SnZrO3 (No. 99); DFT-LDA; electron effective mass m*: 0.35 m_0
Sn3GeS8, sheet, +3% uniaxial strain along a shortest lattice vector, other dimensions held; DFT (PBE); electron effective mass m*: 0.43 m_0
Mo2Si3C5 (No. 156); revTPSS; D(E) averaged from about 0.2 eV below to about 0.2 eV above E_F: 0.334 states/eV per atom
bismuth tellurochloride (BiTeCl) (No. 186); HSE06 hybrid DFT; calculated direct band gap: 1.701 eV [measured: band gap = 0.77 eV (an absorption edge that doping may raise slightly, at 5 K, by infrared transmission, on thin flakes)]
HT-lithium cobalt oxide, +1% biaxial strain in the (0001) plane; vdW-DF2; E_strain: 2.102 meV atom⁻¹; mean biaxial stress (tension positive): 3.535 GPa
ordered MoSe0.25Te1.75 (No. 156), +1.5% biaxial strain in the (0001) plane, other dimensions held; rev-vdW-DF2 (remark: doubtful); E_strain: 5.222 meV atom⁻¹
Ge2Sn5C5 (No. 156); rev-vdW-DF2; cell volume per atom: 16.8 A^3/atom
YPdZnAl (No. 216), on the lattice of ScPdZnAl; DFT (PBE); D(E) averaged from about 0.2 eV below to about 0.2 eV above E_F: 0.370 states/eV per atom; mean Fermi speed: 5.871 10⁵ m/s
RbNaO (No. 129); PBE+D3(BJ) (remark: doubtful: it includes the strain energy of another functional's geometry); ΔE_f: -0.88 eV per atom
aluminum nitride (AlN) (No. 216), +2% biaxial strain in the (111) plane, other dimensions held; GLLB-SC; harmonic average of the effective mass of holes over crystal directions: 0.716 m_0
WSiC2 (No. 156), -3% biaxial strain in the (0001) plane; DFT (PBE); cell volume per atom: 11.1 A^3/atom
GeSb2Se2Te2, sheet; RPBE; calculated electronic band gap: 0.49 eV